Calculated properties

compound, space group, system, functional, remark, result, measured
Co3NiSi8, Cmmm, -, r2SCAN meta-GGA, -, "near-Fermi-level density of states (DOS, window half-width ≈ 0.4 eV) 0.238 states/eV per atom", -
TiNiGe, Pnma, "(001) surface, 7.1 Å film", DFT (PBEsol), -, average nearest-neighbor distance 2.426 Å; film thickness t from the outermost nuclear positions 5.704 Å; separation of the closest pair of atoms 2.316 Å, -
InAl2P2As, P3m1, "(11-20) surface, 4.0 Å slab", DFT (PBEsol), -, surface energy per unit area 0.66 J/m2, -
HfSnSi2O8, P-1, -, MACE-MPA-0 (machine-learned potential), -, Hill shear modulus 126.0 GPa; E_Hill 317.4 GPa; highest zone-center phonon frequency of the computed cell 830.0 1/cm; mixing enthalpy with respect to P21/c SnSiO4 and P21/c HfSiO4 6.230 meV/atom; Poisson's ratio ν_H in the Hill approximation 0.259; polycrystalline P-wave velocity 7.671 km/s, -
BAlAsSb, R3m, "(11-20) surface, 5.8 Å slab", r2SCAN meta-GGA, -, CBM depth below vacuum 4.22 eV, -
4H-Ge, -, "(0001) surface, H-passivated thin film, t = 6.6 Å", DFT (PBEsol), -, ionization potential 4.59 eV, -
orthorhombic MgSiN2, Pna21, -, HSE06 hybrid DFT, -, calculated energy band gap 5.53 eV, band gap 5.6 eV (X-ray emission and absorption)
Mn2CoCuSb2, R3m, -, DFT (PBE), -, "near-Fermi-level density of states (DOS, window half-width ≈ 0.4 eV) 0.340 states/eV per atom; spin polarization near E_F 64.79 %; maximum local spin moment 3.657 Bohr magnetons", -
face-centered cubic Pd, -, -, WC, -, "near-Fermi-level density of states (DOS, window half-width ≈ 0.2 eV) 2.132 states/eV per atom; mean Fermi speed 2.972 10⁵ m/s", -
cubic diamond (C), -, "(110) surface, H-passivated thin film, t = 20.1 Å", revPBE+D3(BJ), -, CBM depth below vacuum 0.96 eV, -
LuFe2, Fd-3m, "Zn substitutional on Fe, 1/16 substitution", DFT (PBE), doubtful, net spin magnetization integrated over the cell 24.2 Bohr magnetons, -
IrCoGe2, P2_1, -, PET-OMat-S (machine-learned potential), -, "Hill shear modulus 36.74 GPa; E_Hill 99.56 GPa; Poisson's ratio ν_H in the Hill approximation 0.355; polycrystalline P-wave velocity 3.748 km/s; speed of sound (shear waves, polycrystal) 1.778 km/s; θ_D from elastic constants 246.2 K", -
Ru2IrAg, Pmmm, -, DFT (PBEsol), -, "near-Fermi-level density of states (DOS, window half-width ≈ 0.4 eV) 1.205 states/eV per atom", -
Al4SeS3, P3m1, "neutral S vacancy (site 2 of 3), pure-element reservoirs, 32-atom supercell", PBE+D3(BJ), -, ΔE_f 3.84 eV, -
HfSTe, P3m1, "neutral antisite Te on the S sublattice (site 3 of 4), periodic cell with 36 atoms", PBE+D3(BJ), -, average outward displacement of the defect's nearest neighbors 0.131 Å; maximum change in position of a host atom 0.158 Å, -
TlSe, I4/mcm, "(101) surface, 10.3 Å film", SCAN, doubtful: it includes the strain energy of another functional's geometry, surface energy per unit area 0.34 J/m2, -
MgMn6Al3As3, P-6m2, -, DFT (PBE), -, calculated density 5.838 g cm⁻³; average nearest-neighbor distance 2.567 Å; a-axis lattice constant 5.098 Å; cell length c 8.338 Å; mean nearest-neighbour (NN) distance of aluminum for a coordination number of 6 2.558 Å, -
Pb3SSeTe, I4mm, "(100) surface, 8.7 Å slab", DFT (PBEsol), -, ionization potential 4.65 eV, -
Re2C, P6_3/mmc, "(10-10) surface, 7.4 Å slab", DFT (PBE), -, surface energy per unit area 3.52 J/m2, -
Tl2ClBr, R-3m, -, DFT (PBE), doubtful, m_e* 0.31 m_e, -
HfZr2S5Se, P3m1, "Br substitutional on Se, 1/4 substitution", MACE-MPA-0+D3(BJ) (machine-learned potential), -, substitutional energy -0.72 eV, -
B20 MnSi, P213, "(001) surface, 9.0 Å film", DFT-LDA, doubtful: it includes the strain energy of another functional's geometry, surface energy per unit area 2.76 J/m2, -
BaCdOSe, Pm, -, DFT (PBE), -, V/N 25.0 Å^3/atom, -
IrSn2, Fm-3m, "Cd substitutional on Sn, 1/16 substitution", DFT (PBE), doubtful: it includes the strain energy of another functional's geometry, substitutional energy 0.40 eV, -
NaLiTa2O6, R3, "neutral Li-on-Na antisite, 40-atom cell, from the pure elements", AM05, doubtful: it includes the strain energy of another functional's geometry, ΔE_f -0.17 eV, -
BiSbTe3, R3m, -, vdW-DF, doubtful: it includes the strain energy of another functional's geometry, E_form -0.10 eV/atom, -
Ge4TeS3, -, 2D form, DFT (PBEsol), -, ionization potential 4.57 eV, -
HfZrSe4, I-4m2, "neutral Zr vacancy, periodic cell with 30 atoms", DFT (PBEsol), -, average outward displacement of the defect's nearest neighbors 0.004 Å; maximum change in position of a host atom 0.162 Å, -
PdTa2S3Se3, Cm, "2D form, 2 monolayers", vdW-DF2, -, "near-Fermi-level density of states (DOS, window half-width ≈ 0.2 eV) 0.128 states/eV per atom", -
β-GaS, -, "2D form, 4 monolayers", PBE0@PBE, -, ionization potential 6.55 eV, GaS (P63/mmc): ionisation energy 6.5 eV (ultraviolet photoemission in ultrahigh vacuum)
GaSb, I-4m2, "(100) surface, 21.8 Å slab", DFT (PBEsol), -, vacuum work function 4.29 eV, "GaSb (F-43m): work function 4 eV (single crystal, (100) face, p-type)"
CdSnMoO6, P312, "(11-20) surface, 10.7 Å slab", DFT (PBE), -, ionization potential 7.39 eV, -